Calculated properties

Pd<sub>2</sub>NiSb<sub>4</sub> (space group R-3m) / PBEsol / average DOS within approximately ±0.2 eV of the Fermi level: 0.540 states/eV per atom
Zr<sub>3</sub>NbAl<sub>2</sub>C<sub>2</sub> (space group P3m1) / BEEF-vdW / average DOS within approximately ±0.2 eV of the Fermi level: 0.387 states/eV per atom
La6InGe2 (space group P-62m), on the lattice of La6InSn2 / r²SCAN / average DOS within approximately ±0.2 eV of the Fermi level: 1.064 states/eV per atom
cubic Laves phase YCo<sub>2</sub>, -0.8% (111) biaxial strain / mBEEF / average DOS within approximately ±0.2 eV of the Fermi level: 0.740 states/eV per atom / degree of spin polarisation around E<sub>F</sub>: -46.77 % / largest on-site spin moment: 1.217 μ_B
Nb<sub>3</sub>MoC<sub>2</sub>N<sub>2</sub> (space group P3m1) / PBEsol / average DOS within approximately ±0.2 eV of the Fermi level: 0.325 states/eV per atom
PtRhNiAl<sub>3</sub> (space group P4mm), +2.4% strain applied along the [110] axis / r²SCAN / average DOS within approximately ±0.2 eV of the Fermi level: 0.427 states/eV per atom / elastic strain energy: 3.664 meV per atom / axial stress under uniaxial loading (tensile positive): 3.478 GPa
ZrTaSe<sub>2</sub>Te<sub>2</sub> (space group P-3m1), at p = 1 GPa / LDA / average DOS within approximately ±0.2 eV of the Fermi level: 0.486 states/eV per atom
MgSc<sub>4</sub>Co<sub>5</sub> (space group P4/mmm) / MS0 / average DOS within approximately ±0.2 eV of the Fermi level: 0.332 states/eV per atom
WMo<sub>3</sub>N<sub>4</sub> (space group C2/m), +2% strain applied along the [001] axis / PBEsol / average DOS within approximately ±0.2 eV of the Fermi level: 0.440 states/eV per atom / elastic strain energy: 6.035 meV per atom / axial stress under uniaxial loading (tensile positive): 9.887 GPa
Ti2W2C3 (space group R-3m) / MS1 / average DOS within approximately ±0.2 eV of the Fermi level: 0.498 states/eV per atom
Hg3Be2Se3Te2 (space group R3m), at 4 GPa / PBEsol / average DOS within approximately ±0.2 eV of the Fermi level: 0.371 states/eV per atom
CaPt<sub>4</sub>In<sub>2</sub>Sn (space group R-3m) / PBEsol / average DOS within approximately ±0.2 eV of the Fermi level: 0.376 states/eV per atom / VRH shear modulus G: 12.05 GPa / Young's modulus (Voigt–Reuss–Hill average): 35.03 GPa / C<sub>11</sub>: 178.5 GPa / C<sub>12</sub>: 117.2 GPa / C<sub>13</sub>: 100.7 GPa
Ba3GaAlSn2 (space group Imm2) / HSE06 / average DOS within approximately ±0.2 eV of the Fermi level: 0.285 states/eV per atom / VRH shear modulus G: 22.65 GPa / Young's modulus (Voigt–Reuss–Hill average): 55.33 GPa / polycrystalline Poisson's ratio ν (Hill average): 0.221 / isotropic aggregate V<sub>P</sub>: 3.564 km s⁻¹ / transverse elastic wave velocity in the polycrystal: 2.132 km s⁻¹
Mn<sub>5</sub>Fe (space group Cm), -1.6% (100) biaxial strain / r²SCAN+rVV10 / average DOS within approximately ±0.2 eV of the Fermi level: 1.156 states/eV per atom
SrMg<sub>2</sub>Cu (space group Cmcm) / LDA (remark: doubtful: the k-mesh, or the interpolation on it, may be too coarse) / average DOS within approximately ±0.2 eV of the Fermi level: 0.573 states/eV per atom
CaAg<sub>2</sub>Si<sub>2</sub> (space group I4/mmm), +1.2% (100) biaxial strain / r²SCAN / average DOS within approximately ±0.2 eV of the Fermi level: 0.275 states/eV per atom / elastic strain energy: 2.957 meV per atom / average in-plane stress (σ<sub>xx</sub> + σ<sub>yy</sub>)/2 (tensile > 0): 1.973 GPa
Pt4Pd5 (space group I4/mmm), at 4 GPa / r²SCAN / average DOS within approximately ±0.2 eV of the Fermi level: 1.313 states/eV per atom
BaYSb (space group I4/mmm) / WC / average DOS within approximately ±0.2 eV of the Fermi level: 1.310 states/eV per atom
Hf<sub>2</sub>IrSi<sub>2</sub> (space group P4/mbm), strained +4.5% in shear between [100] and [001] / r²SCAN / average DOS within approximately ±0.2 eV of the Fermi level: 0.379 states/eV per atom / elastic strain energy: 13.58 meV per atom / τ: 5.919 GPa
Ba2In7Sn (space group P-4m2), -1% uniaxial strain along [110] / PBEsol (remark: doubtful) / average DOS within approximately ±0.2 eV of the Fermi level: 0.286 states/eV per atom
HfZr<sub>4</sub>C<sub>4</sub>O (space group I4/mmm) / r²SCAN / average DOS within approximately ±0.2 eV of the Fermi level: 0.175 states/eV per atom
gamma-Cu<sub>3</sub>Sn (space group Fm-3m) / HSEsol / average DOS within approximately ±0.2 eV of the Fermi level: 0.163 states/eV per atom / mean Fermi speed: 15.98 10⁵ m/s
BaV2SnO6 (space group P4/mmm) / PBEsol / average DOS within approximately ±0.2 eV of the Fermi level: 0.358 states/eV per atom / degree of spin polarisation around E<sub>F</sub>: 15.98 % / largest on-site spin moment: 0.244 μ_B
CdTaNi<sub>2</sub> (space group P4/mmm) / optB86b-vdW / average DOS within approximately ±0.2 eV of the Fermi level: 0.498 states/eV per atom / mean Fermi speed: 4.129 10⁵ m/s
L12 Fe<sub>3</sub>Ga, +0.75% strain applied along the [111] axis / LDA (VWN) / average DOS within approximately ±0.2 eV of the Fermi level: 0.634 states/eV per atom / mean Fermi speed: 2.557 10⁵ m/s / degree of spin polarisation around E<sub>F</sub>: 1.85 % / largest on-site spin moment: 2.274 μ_B; vs lab value: unstrained Fe3Ga (Fm-3m): ordered moment = 1.7 μB (for Fe)
Yb<sub>3</sub>InC (space group Pm-3m), uniaxial [111] strain of -1.5%, laterally clamped / PBEsol / average DOS within approximately ±0.2 eV of the Fermi level: 1.499 states/eV per atom / elastic strain energy: 1.328 meV per atom / axial stress under uniaxial loading (tensile positive): -1.102 GPa
Ti<sub>2</sub>PdNiGa<sub>4</sub> (space group Amm2) / PBEsol / average DOS within approximately ±0.2 eV of the Fermi level: 0.652 states/eV per atom
alpha-Ta2C (space group P-3m1) / PBEsol / average DOS within approximately ±0.2 eV of the Fermi level: 0.236 states/eV per atom / mean Fermi speed: 4.480 10⁵ m/s / VRH shear modulus G: 149.2 GPa / Young's modulus (Voigt–Reuss–Hill average): 378.6 GPa / C<sub>11</sub>: 495.9 GPa / C<sub>12</sub>: 169.4 GPa
YPd<sub>6</sub>Sb (space group P4/mmm), -1.2% strain applied along the [001] axis / OFR2 / average DOS within approximately ±0.2 eV of the Fermi level: 0.420 states/eV per atom
NiAl<sub>3</sub> (space group P6<sub>3</sub>/mmc), using the IrAl<sub>3</sub> cell parameters / HSE06 / average DOS within approximately ±0.2 eV of the Fermi level: 0.359 states/eV per atom
Sr2MoAgO6 (space group C2/m) / SCAN / average DOS within approximately ±0.2 eV of the Fermi level: 0.360 states/eV per atom
YPt2P2 (space group P4/nmm) / HSE06 / average DOS within approximately ±0.2 eV of the Fermi level: 0.179 states/eV per atom